Calculated properties

PdBiSe in P3m1; rev-vdW-DF2; N(E) within ~0.4 eV of E_F 0.458 states/eV per atom
LiScTi2O6 in Pmc21, Mg substituting for Li, 1 in 4; PBEsol; ΔE_sub 0.31 eV
BaPd2P4 (barium palladium phosphide) in No. 139, S_P, 1 in 16; BLYP (remark: doubtful: it includes the strain energy of another functional's geometry); ΔE_sub 0.50 eV
Hf6VAs2 (hafnium vanadium arsenide) in No. 189; TASK; N(E) within ~0.2 eV of E_F 0.659 states/eV per atom
SrTiVO5 in C2/c, Rb substituting for Sr, 1 in 4; PBEsol; ΔE_sub 2.27 eV
Al1 As5 In7 Sb3 in No. 6, In_As^{0} (site 3 of 5), 32-atom cell, from the pure elements; MACE-MPA-0 (machine-learned potential); formation energy E_f 1.32 eV
MnAuZn2 in I-4m2, (100) surface, 6.0 Å film; HSE06; WF 4.24 eV
PdNiGe (palladium nickel germanide) in No. 129, Au_Ge, 1 in 8; PBEsol; N(E) within ~0.4 eV of E_F 0.401 states/eV per atom
ZnIn2SnSb4 (zinc indium tin antimonide) in No. 121, (100) surface plane, 9.6 Å film; PBEsol; γ_surf 0.68 J/m2
Hf2RuRh in Fm-3m, neutral Ru vacancy, 32-atom cell, from the pure elements; PET-MAD-S 1.6 (machine-learned potential); formation energy E_f 2.49 eV
Mg3ZnAl intermetallic in No. 12, (110) surface plane, 4.2 Å film; r2SCAN (remark: doubtful); N(E) within ~0.2 eV of E_F 0.584 states/eV per atom
AgCu2Al4 intermetallic in No. 166, (0001) surface plane, 15.3 Å film; PBEsol; WF 3.98 eV
Cl5 Fr2 S1 Ta1 in No. 107, Se_Cl (site 1 of 2), 1 in 20; HSE06 (remark: doubtful); theoretical largest E_g near the Fermi energy 1.504 eV
Ir2Rh intermetallic in No. 164, (0001) surface plane, 6.6 Å film; HSEsol; theoretical band gap 0.00 eV
SnS2 (tin sulfide), O_S in a sheet, 1 in 24; LDA; E_vac − E_CBM 5.46 eV
NiAg2Al5 in R3m; WC; N(E) within ~0.4 eV of E_F 0.427 states/eV per atom
Ca1 Sb7 Te6 in No. 160, far pair; HSE06 (remark: doubtful: it includes the strain energy of another functional's geometry); pair binding energy (negative = bound) 2.168 eV
MgSc2RuC (magnesium scandium ruthenium carbide) in No. 123, V_Mg^{0}, 30-atom cell, from the pure elements; MACE-MPA-0 (machine-learned potential); formation energy E_f 1.02 eV
Nb2PdSi2 (niobium palladium silicide) in No. 127; SevenNet-l3i5 (machine-learned potential) (remark: doubtful: it relaxed to a cell whose proportions differ from the given one's by over 8%); ΔH_f -0.58 eV atom⁻¹
Ga3Al3P5Sb in P3m1, Zn substituting for Al (site 1 of 3), 1 in 9; PET-OMat-S+D3(BJ) (machine-learned potential); ΔE_sub 0.39 eV
Rh2CoSn intermetallic in No. 139; PBEsol+SOC; net magnetization 0.55 Bohr magnetons per atom; vs lab value: saturation moment per atom = 0.61 μB
δ-AuSn, W_Au, 1 in 16; HSE06; ΔE_sub 2.69 eV
wurtzite-stannite Ag2HgSnSe4, Sb_Ag, 1 in 8; PBEsol0; theoretical largest E_g near the Fermi energy 1.588 eV; theoretical HOMO-LUMO gap 1.588 eV
Mg2GeSiN4 in Pmn21, Bi substituting for Si, 1 in 4; PBEsol; total spin moment m_s of the cell 0.926 Bohr magnetons; largest on-site spin moment 0.199 Bohr magnetons
Hf3AlN (hafnium aluminum nitride) in No. 63, F_N, 1 in 6; r2SCAN+SOC (remark: doubtful: it includes the strain energy of another functional's geometry); ΔE_sub 0.94 eV
Hf2Fe3Sn intermetallic in No. 194, (10-10) surface plane, 8.8 Å film; HSE06; theoretical band gap 0.00 eV
Fe2B (iron boride) in No. 140; PBEsol; lattice parameter a 4.983 angstrom; lattice parameter c 4.156 angstrom; volumetric mass density 7.884 g cm⁻³; average nearest-neighbour interatomic distance 2.113 angstrom; shortest nearest-neighbor distance 2.078 angstrom; vs lab value: a = 5.109, c = 4.249 Å (tetragonal I4/mcm, 0 K), density = 7.3 g/cm³ (298 K)
Br1 Cl1 H1 Na1 in No. 8; GW (G₀W₀@r2SCAN); theoretical minimum direct energy gap 7.518 eV
LiTaIrAl intermetallic in No. 216, (110) surface plane, 15.1 Å film; r2SCAN; average nearest-neighbour interatomic distance 2.602 angstrom; geometric slab thickness excluding atomic radii 15.52 angstrom; shortest nearest-neighbor distance 2.484 angstrom
HfCu2In intermetallic in No. 225, (110) surface plane, 6.7 Å film; WC (remark: doubtful: it includes the strain energy of another functional's geometry); γ_surf 1.84 J/m2
Li3AgLu4Te8 in P-3m1; optB88-vdW; theoretical band gap 0.88 eV
CaRh2Ge2 (calcium rhodium germanide) in No. 129; PBEsol; ΔH_f -0.76 eV atom⁻¹